HISS run on InSc2N, film with its surfaces parallel to the (10-10) planes, about 14 Å thick (on the ordered crystal's own axes), with Al for the outermost In finished: work function = 3.36 eV
r²SCAN run on Pd2PtTe6, film with its surfaces parallel to the (11-20) planes, about 10 Å thick ({10-10} on the underlying hexagonal axes), with Se for the outermost Te finished: work function = 5.34 eV
HLE17 run on (110)-oriented pyrite palladium dinitride surface [Pa-3, #205], 6.9 Å film (remark: doubtful: a label or description may not fit the structure that was computed) finished: work function = 5.73 eV
r²SCAN run on Sc3RuCo2Sn3 [P-62m], (10-10) surface, 12.8 Å film finished: work function = 4.05 eV
r²SCAN run on (100)-oriented OsLaGe3 surface [I4mm, #107], 17.7 Å film finished: work function = 4.16 eV
HSE run on (010)-oriented VNbSb4 surface [Cm, #8], 5.4 Å film finished: work function = 4.38 eV
GGA-PBEsol run on (0001)-oriented Mo4W8V surface [R-3m, #166], 11.7 Å film finished: work function = 4.09 eV
r²SCAN run on (10-10)-oriented Os2Gd surface [P6_3/mmc, #194], 13.7 Å film finished: work function = 3.16 eV
optPBE-vdW run on PtCu [Pmc21], (110) surface, 11.4 Å film finished: work function = 5.24 eV
r²SCAN run on HfRhCuAl [F-43m], (110) surface, 4.4 Å film finished: work function = 4.03 eV
r²SCAN run on (11-20)-oriented CuBa surface [R-3m, #166], 8.7 Å film finished: work function = 2.45 eV [experiment: CuBa (P63/mmc): work function = 2.5 eV]
MS-PBEl run on GaAu2Zr, film with its surfaces parallel to the (110) planes, about 9 Å thick, with Ag for the outermost Au finished: work function = 4.24 eV